Computed values

PtPd2NiSiGe3 (Pm, #6) was studied in GGA-PBE, where its density of states N(E) averaged over approximately E_F ± 0.4 eV equals 0.282 states/eV per atom.

ZrTaTe4 (P-3m1, #164) was studied in GGA-PBE, where its density of states N(E) averaged over approximately E_F ± 0.4 eV equals 0.489 states/eV per atom.

A neutral C interstitial in Al4HfZrC5 (R3m) (33-atom cell) was studied in RPBE, where its density of states N(E) averaged over approximately E_F ± 0.4 eV equals 0.121 states/eV per atom.

V substituting for Nb in NbWS4 (P-6m2) (1 in 4) was studied in PBE+D3(BJ), where its density of states N(E) averaged over approximately E_F ± 0.4 eV equals 0.343 states/eV per atom, its spin polarisation near the Fermi level equals -8.29 % and its maximum site-projected spin moment equals 0.628 Bohr magnetons.

The (11-20) surface plane of NiAs-type NiTe (4.0 Å thick layer) was studied in GGA-PBEsol (remark: doubtful), where its density of states N(E) averaged over approximately E_F ± 0.4 eV equals 1.050 states/eV per atom.

A sheet of Cu4SO3 was studied in GGA-PBEsol (remark: doubtful: the average over energy may be far from the value at the Fermi level itself, and can even change the other way), where its density of states N(E) averaged over approximately E_F ± 0.4 eV equals 0.454 states/eV per atom.

Within PBE+D3(BJ), the point defect Ag(Au) (site 2 of 2) in Au3Cu3Sn2 (Amm2, #38) (with 16.7% silver) is found to have a density of states N(E) averaged over approximately E_F ± 0.4 eV of 0.279 states/eV per atom.

L10 NiPt was studied in GGA-PBE, where its density of states N(E) averaged over approximately E_F ± 0.4 eV equals 1.421 states/eV per atom, its spin polarisation near the Fermi level equals -36.62 % and its maximum site-projected spin moment equals 0.697 Bohr magnetons. When Ni0.5Pt0.5 (alloy, Fm-3m) is measured, the ordered moment is 0.28 μB (for Ni, magnetic diffuse neutron scattering).

The point defect P(S) (next to 3 Hf) in WHfS4 (P-6m2, #187) (with 25% phosphorus) was studied in r²SCAN+D3(BJ), where its density of states N(E) averaged over approximately E_F ± 0.4 eV equals 0.237 states/eV per atom.

The point defect As(Te) (site 4 of 4) in a sheet of ordered W0.5Mo0.5Te2 (with 6.25% arsenic) was studied in GGA-PBE, where its density of states N(E) averaged over approximately E_F ± 0.4 eV equals 0.305 states/eV per atom.

HfZrCN (P3m1, #156) was studied in GGA-PBE, where its density of states N(E) averaged over approximately E_F ± 0.4 eV equals 0.306 states/eV per atom.

The point defect C(B) in MgTiB4 (P6/mmm, #191) (with 6.25% carbon) was studied in GGA-PBE, where its density of states N(E) averaged over approximately E_F ± 0.4 eV equals 0.186 states/eV per atom.

Within vdW-DF, TaMoS3Se (P3m1, #156) is found to have a density of states N(E) averaged over approximately E_F ± 0.4 eV of 0.352 states/eV per atom.

Within vdW-DF-C09, the point defect Nb(Mo) in W5Mo2 (I4/mmm, #139) (with 25% niobium) is found to have a density of states N(E) averaged over approximately E_F ± 0.4 eV of 0.482 states/eV per atom.

Within GGA-PBEsol, P substituting for C (site 5 of 7) in Sn2Si6C7Ge (P3m1) (14.3% P) (remark: doubtful) is found to have a density of states N(E) averaged over approximately E_F ± 0.4 eV of 0.204 states/eV per atom.

ordered W0.5Mo0.5N (P3m1, #156) was studied in GGA-PBE (remark: doubtful: the average over energy may be far from the value at the Fermi level itself, and can even change the other way), where its density of states N(E) averaged over approximately E_F ± 0.4 eV equals 0.673 states/eV per atom.

Within PW91, the point defect Cu(Mg) (11-fold site) in Mg3Au (P6_3/mmc, #194) ((0001)-oriented, in-plane biaxial strain of -0.8%, 1 of 24 sites doped) is found to have a density of states N(E) averaged over approximately E_F ± 0.4 eV of 0.310 states/eV per atom.

P substituting for Se in 1T-PtSe2 (P-3m1) (8.33% P) was studied in rev-vdW-DF2 (remark: doubtful: the average over energy may be far from the value at the Fermi level itself, and can even change the other way), where its density of states N(E) averaged over approximately E_F ± 0.4 eV equals 0.238 states/eV per atom.

The point defect Sn(Al) (site 1 of 2) in Al4Hf3C6 (R-3m, #166) (with 6.25% tin) was studied in GGA-PBE, where its density of states N(E) averaged over approximately E_F ± 0.4 eV equals 0.126 states/eV per atom.

Within GGA-PBEsol, Ta2VN3 (P-6) (remark: doubtful) is found to have a density of states N(E) averaged over approximately E_F ± 0.4 eV of 0.290 states/eV per atom.

Within DFT-LDA, the point defect Zn(Al) in Ta3AlC2 (P6_3/mmc, #194) (with 25% zinc) is found to have a density of states N(E) averaged over approximately E_F ± 0.4 eV of 0.288 states/eV per atom.

Within GGA-PBEsol, Hf2Zr3Pb (P-6m2, #187) is found to have a density of states N(E) averaged over approximately E_F ± 0.4 eV of 0.894 states/eV per atom.

Within GGA-PBEsol, Ir2PtNiSi4 (Pm, #6) is found to have a density of states N(E) averaged over approximately E_F ± 0.4 eV of 0.229 states/eV per atom.

ScGeSbTe4 (R3m, #160) was studied in GGA-PBE, where its density of states N(E) averaged over approximately E_F ± 0.4 eV equals 0.128 states/eV per atom.

face-centered cubic Hf was studied in r²SCAN, where its density of states N(E) averaged over approximately E_F ± 0.4 eV equals 1.373 states/eV per atom.

Ga8P5N3 (I4/mmm) was studied in GGA-PBE, where its density of states N(E) averaged over approximately E_F ± 0.4 eV equals 0.392 states/eV per atom.

Within GGA-PBE, Al2NAs (P3m1, #156) is found to have a density of states N(E) averaged over approximately E_F ± 0.4 eV of 0.108 states/eV per atom.

The point defect Sb(Si) (site 5 of 6) in Si6C5Ge (Cm, #8) (with 8.33% antimony) was studied in GGA-PBEsol, where its density of states N(E) averaged over approximately E_F ± 0.4 eV equals 0.176 states/eV per atom.

Within DFT-LDA, the neutral point defect F(i) in TiMoTe4 (P-6m2, #187) ((0001)-oriented, in-plane biaxial strain of +1.5%, supercell size 24 atoms) is found to have a density of states N(E) averaged over approximately E_F ± 0.4 eV of 0.389 states/eV per atom.

Within PBE+D3(BJ), a neutral Hf vacancy (site 3 of 3) in Hf3Ti2Se6Te4 (P3m1) (45-atom cell) is found to have a density of states N(E) averaged over approximately E_F ± 0.4 eV of 0.307 states/eV per atom.

Within vdW-DF2, TaSnSe4 (P-3m1, #164) is found to have a density of states N(E) averaged over approximately E_F ± 0.4 eV of 0.459 states/eV per atom.

Within GGA-PBEsol, Pd5InP (P4/mmm, #123) is found to have a density of states N(E) averaged over approximately E_F ± 0.4 eV of 0.209 states/eV per atom.